First-principles data

[DFT (r2SCAN)] B2 MgAg [Pm-3m, No. 221]: E_f = -0.22 eV per atom; vs expt.: formation enthalpy -37.6 kJ/mol (B2)
[PBE0@PBE] Mg2CdZnS4 [P3m1, No. 156]: computed E_gap = 3.76 eV
[DFT-PBEsol] Zr2GeSiO8 [I-4, No. 82], -2.4% uniaxial strain along [001] (remark: doubtful): hole eff. mass (directional harmonic avg.) = 1.570 m_e
[AM05] ordered Mg0.5Zn0.5O [R-3m, No. 166]: computed minimum direct energy gap = 2.853 eV; vs expt.: Mg0.5Zn0.5O (alloy, P63mc): band gap 4.5 eV (film)